DFT results

* RbN3 in P4/mmm, window: 60 400: r2SCAN+rVV10 wavenumber of the most intense Raman band in the 60–400 cm⁻¹ region 99 cm⁻¹, absolute Raman efficiency of the dominant line in the 60–400 cm⁻¹ window 1524.1 10⁻⁹ per cm and steradian, Raman efficiency summed over all non-longitudinal modes between 60 and 400 cm⁻¹ 1524.1 10⁻⁹ per cm and steradian, area of the most intense Raman band in the 60–400 cm⁻¹ range as a percentage of the full-spectrum area 94 %, ω_max(Γ) without LO-TO splitting 2139 cm⁻¹; vs expt.: RbN3 (I4/mcm): highest zone-centre phonon = 2008 cm⁻¹ (infrared)